Calculated properties

In experiments on VO (Fm-3m), the volume is 8.57 Å³/atom (diffraction). At the r²SCAN+U level, VO (space group Amm2) shows a volume of 10 Å³/atom.

According to r²SCAN+rVV10, Ag2MgO4 (space group P2/m) has a volumetric mass density of 5.12 g cm⁻³ and a cohesive energy per atom of 3.57 eV per atom.

When CsCu2Cl3 (Cmcm) is measured, the volume is 26.35 Å³/atom (diffraction). At the PBE level, CsCu2Cl3 (space group Cmcm) shows a volume of 29 Å³/atom.

At the r²SCAN level, Ni1 O3 Tc1 (space group R-3) (remark: the magnetic order is undecided) shows a maximum atomic magnetic moment μ_max of 1.55 μ_B, a μ_0M_s of 0.00 T and an energy change from FM to the most stable non-FM ordering of -217 meV per magnetic atom.